formula  space group  system  method  remark  result  measured
AlB3N4  Imm2, No. 44  -  GFN1-xTB (tight binding)  doubtful: it relaxed to a cell whose proportions differ from the given one's by over 8%  average electron effective mass 1.22 m₀  -
ordered InP0.5As0.5  P-4m2, No. 115  -  SevenNet-l3i5 (machine-learned potential)  -  total energy with respect to the P3m1 structure -11.67 meV atom⁻¹  -
CrTiN2  P2/m, No. 10  -  PBEsol  -  E_form -1.3 eV per atom  -
ScAlO3  C2/c  -  PW91  -  calculated band gap 4.0 eV  -
Ga3In3NAs5  Pm, No. 6  +0.8% uniaxial strain along [001]  PET-OMat-S (machine-learned potential)  -  average volume per atom 24 Å^3/atom  -
ordered Hf0.5Zr0.5N  P4/mmm, No. 123  +2.4% biaxial strain in the (001) plane, other dimensions held  LAK  -  calculated band gap 0.0 eV  -
AsSbSeTe2  P21/m, No. 11  -  LDA  -  lowest zone-centre optic mode frequency (negative when imaginary) 49.37 1/cm  -
ordered Ta0.75Nb0.25Ru  I4/mmm, No. 139  -  SevenNet-l3i5 (machine-learned potential)  -  average volume per atom 16 Å^3/atom  -
face-centered tetragonal In  -  -  PET-MAD-S 1.6 (machine-learned potential)  -  C11 41.10 GPa; C12 35.40 GPa; C13 35.51 GPa; C33 48.50 GPa; C44 3.69 GPa  C11 = 44.5 GPa (single crystal, 293 K), C12 = 39.7 GPa (bct, single crystal, 300 K), C13 = 40.5 GPa (single crystal, 293 K), C33 = 45.2 GPa (body-centered tetragonal, single crystal, 298 K, adiabatic), C44 = 6.5 GPa (single crystal)
ScIn5N6  P31m, No. 157  -  GFN1-xTB (tight binding)  -  K0 80 GPa  -
WS2  P21/c  -  PBEsol  -  E_form -0.6 eV per atom  WS2 (P63/mmc): formation enthalpy = -259.4 kJ/mol (thermochemical tables)
AlNbO4  Cmmm  +1.6% biaxial strain in the (010) plane  PBE  -  longest center-to-vertex distance in the O coordination polyhedron 2.004 Å; out-of-plane strain normal to (010) -1.037 %  -
wurtzite GeC  P63mc, No. 186  -  WC  -  calculated lowest direct band-gap energy E_dir 2.793 eV  -
GeSi2O6  C2, No. 5  +1% biaxial strain in the (001) plane  PBE+D3(BJ)  doubtful  hole effective mass (harmonic mean over directions) 3.301 m₀  -
Ti3Sr2BaO9  P-3m1, No. 164  +0.75% biaxial strain in the (0001) plane  SevenNet-l3i5 (machine-learned potential)  -  average volume per atom 13 Å^3/atom  -
MoW2Nb2  Cm, No. 8  -  r2SCAN  -  average volume per atom 17 Å^3/atom  -
GeSb2S2Te2  I-4m2  -  PET-MAD-S 1.6 (machine-learned potential)  -  lowest zone-centre optic mode frequency (negative when imaginary) -163.6 1/cm  -
Mo2W2SSe7  P3m1, No. 156  -1.5% biaxial strain in the (0001) plane  PBE+D3(BJ)  -  lattice constant a 3.213 Å; unit cell dimension c 25.52 Å; D_calc 8.330 g/cm3; average nearest-neighbour interatomic distance 2.502 Å; shortest W nearest-neighbour distance 2.412 Å; longest center-to-vertex distance in the W coordination polyhedron 2.532 Å  -
SnZnO3  R-3, No. 148  on the lattice of ZnGeO3  PBEsol  -  G_VRH 65.42 GPa; polycrystalline Young's modulus (Hill) 183.4 GPa; C11 447.6 GPa; C12 318.9 GPa; C13 248.8 GPa  -
InGaAs2  P3m1  -  PBE  -  average volume per atom 27 Å^3/atom  -
Bi2PbTe4  -  2D slab  PBE  -  electron affinity (EA) 4.4 eV  -
AlGa2InSb4  R3m, No. 160  +3% biaxial strain in the (0001) plane, other dimensions held  r2SCAN  -  average nearest-neighbour interatomic distance 2.716 Å; shortest Al nearest-neighbour distance 2.692 Å; longest center-to-vertex distance in the Al coordination polyhedron 2.757 Å  -
MnGe3Se3Te  P4/mmm  -  PBE  not the ground state  magnetic moment per atom 0.6 μB/atom  -
Nb2W3  I4/mmm, No. 139  on the lattice of W3Mo2  PBE  -  calculated band gap 0.0 eV  -
NaCl-type SnAs  -  -  PBEsol  -  K0 74 GPa  -
Ni3Pd3GeSi2  P-6, No. 174  -2% biaxial strain in the (0001) plane  PBEsol  -  lattice constant a 6.027 Å; unit cell dimension c 3.570 Å; D_calc 9.229 g/cm3; average nearest-neighbour interatomic distance 2.347 Å; shortest Ni nearest-neighbour distance 2.302 Å; longest center-to-vertex distance in the Ni coordination polyhedron 2.327 Å  -
Sn2CdY  Amm2, No. 38  -  PBE  -  average volume per atom 28 Å^3/atom  -
MoW2O9  Cmmm, No. 65  +3% biaxial strain in the (010) plane  PBEsol  -  average volume per atom 16 Å^3/atom  -
Al3P2As  P3m1  -1.6% biaxial strain in the (0001) plane  PBEsol  -  E_strained − E_unstrained 6.275 meV atom⁻¹; mean biaxial stress (tension positive) -2.960 GPa  -
SnMgCSe  R3m, No. 160  -1.6% uniaxial strain along [11-20]  PBEsol  without LO-TO splitting  highest optical phonon frequency at Γ 636 1/cm  -
GaInScN3  P3m1, No. 156  -2.4% biaxial strain in the (10-10) plane  PBEsol  -  E_strained − E_unstrained 17.37 meV atom⁻¹; mean biaxial stress (tension positive) -10.61 GPa  -
Na2GaAlO4  P-3m1  -  LDA  -  average volume per atom 11 Å^3/atom  -